{"compound": "W3Mo2S10", "system": "neutral S vacancy (site 4 of 5) in a sheet, 30-atom cell, from the pure elements", "method": "r2SCAN meta-GGA", "defect formation energy [eV]": 3.18}
{"compound": "Au5Sb3", "space_group": "Pmm2", "system": "neutral Sb vacancy (site 1 of 3), 32-atom cell, Au-rich", "method": "r2SCAN meta-GGA", "remark": "doubtful: it includes the strain energy of another functional's geometry", "defect formation energy [eV]": 0.20}
{"compound": "Nb₃SiN", "space_group": "No. 63", "system": "neutral interstitial boron (Bᵢ), supercell of 30 atoms", "method": "HSE12s", "density of states N(E) averaged over approximately EF ± 0.4 eV [states/eV per atom]": 0.374}
{"compound": "ordered Rh₅Si₀.₅Ge₂.₅", "space_group": "No. 6", "method": "r2SCAN meta-GGA", "mean Si–neighbor distance (6 nearest neighbors) [Å]": 2.453, "mean Ge–neighbor distance (6 nearest neighbors) [Å]": 2.485}
{"compound": "PbMn₂I₆", "space_group": "No. 12", "method": "rVV10", "E_form [eV/atom]": -0.79}
{"compound": "Sc₃AsS", "space_group": "No. 11", "method": "AM05", "density of states N(E) averaged over approximately EF ± 0.4 eV [states/eV per atom]": 0.714}
{"compound": "CuAlTeS", "space_group": "P-4", "method": "r2SCAN meta-GGA", "remark": "doubtful", "hole effective mass mh* harmonically averaged over directions [m0]": 0.441}
{"compound": "Ba₃Sr₂CaO₆", "space_group": "No. 189", "method": "r2SCAN meta-GGA", "D_calc [g/cm3]": 5.507, "mean nearest-neighbour (NN) spacing [Å]": 2.567, "lattice constant a [Å]": 6.286, "c lattice constant [Å]": 6.374, "mean Sr–neighbor distance (6 nearest neighbors) [Å]": 2.604, "mean Ca–neighbor distance (6 nearest neighbors) [Å]": 2.515}
{"compound": "ordered Ga₀.₅Al₀.₅Sb", "space_group": "No. 115", "system": "neutral antimony vacancy (V_Sb) (next to 4 Ga), vs. pure elements, 48 atoms/cell", "method": "DFT (PBEsol)", "defect formation energy [eV]": 2.94}
{"compound": "Ti₂NbCo", "system": "(110)-oriented film, slab thickness of about 8 Å, indexed in the ordered cell, Co atoms nearest the surface replaced with Ir", "method": "DFT (PBEsol)", "mean nearest-neighbour (NN) spacing [Å]": 2.603, "geometric thickness (center to center of the outermost atoms) [Å]": 6.584, "substituent–host nearest-neighbor distance in the film [Å]": 2.517}
{"compound": "CrRh2Co", "space_group": "I4/mmm", "method": "PBEsol+DMFT", "largest long-lived d-shell local moment in the paramagnetic state [Bohr magnetons]": 1.725, "highest instantaneous on-site magnetic moment of the d electrons [Bohr magnetons]": 2.711, "QP mass enhancement": 2.379}
{"compound": "PdCu₂Si", "space_group": "No. 69", "method": "r2SCAN meta-GGA", "density of states N(E) averaged over approximately EF ± 0.4 eV [states/eV per atom]": 0.301}
{"compound": "MgLa₂MnO₆", "space_group": "No. 148", "system": "magnesium-site calcium (Ca_Mg), substitution level 1/4", "method": "DFT (PBEsol)", "energy of substitution [eV]": 0.45}
{"compound": "4Ha-TaSe₂", "system": "tantalum-site palladium (Pd_Ta) (site 1 of 3), substitution level 1/16", "method": "optB86b-vdW", "remark": "doubtful: the cells may differ in a second way, such as a distortion that only some of them made, so their differences needn't come from the stated change", "density of states N(E) averaged over approximately EF ± 0.4 eV [states/eV per atom]": 0.554}
{"compound": "Ca₂Pd₅PtAl₄", "space_group": "No. 65", "method": "r2SCAN meta-GGA", "remark": "doubtful: the cell and its end members may not have kept one structure", "ΔE_mix vs. P6/mmm CaPt₃Al₂ and P6/mmm CaPd₃Al₂ [meV per atom]": -5.579}
{"compound": "Y₆BiP₂Te₃", "space_group": "No. 2", "system": "neutral interstitial hydrogen (Hᵢ), supercell of 36 atoms", "method": "r2SCAN meta-GGA", "displacement d_max of the most displaced host atom [Å]": 0.142}
{"compound": "Co3Cu4", "space_group": "Imm2", "system": "(010) surface, 8.9 Å film", "method": "PET-OMat-S (machine-learned potential)", "surface energy [J/m2]": 1.97}
{"compound": "Nb₃Au", "space_group": "No. 123", "method": "DFT-LDA", "density of states N(E) averaged over approximately EF ± 0.4 eV [states/eV per atom]": 0.913}
{"compound": "NbMoS₃Se", "space_group": "No. 1", "system": "selenium-site chlorine (Cl_Se), substitution level 1/6", "method": "HSE06+D3(BJ)", "energy of substitution [eV]": -1.13}
{"compound": "NaAgBaFeV₂O₈", "space_group": "No. 156", "method": "DFT (PBEsol)", "remark": "doubtful: the cell and its end members may not have kept one structure", "ΔE_mix vs. P-3m1 Na₂BaFeV₂O₈ and P-3m1 Ag₂BaFeV₂O₈ [meV per atom]": 16.55}
{"compound": "Ca₂BN₂F(001) slab", "space_group": "No. 62", "system": "5.0 Å thick film", "method": "PET-MAD-S 1.6 (machine-learned potential)", "surface energy [J/m2]": 1.33}
{"compound": "Sc2InSe", "space_group": "P63/mmc", "method": "BEEF-vdW", "calculated band gap [eV]": 0.00}
{"compound": "ordered In₀.₅Ga₀.₅As₀.₂₅Sb₀.₇₅(11-20) slab", "space_group": "No. 156", "system": "11.0 Å thick film", "method": "HSE06 hybrid DFT", "CBM depth below vacuum [eV]": 3.85}
{"compound": "B3Si", "space_group": "Imma", "method": "B1WC", "calculated widest DOS gap near the Fermi level EF [eV]": 2.255, "calculated highest occupied to lowest unoccupied eigenvalue gap [eV]": 2.255, "measured": "band gap 2.0 eV (diffuse reflectance)"}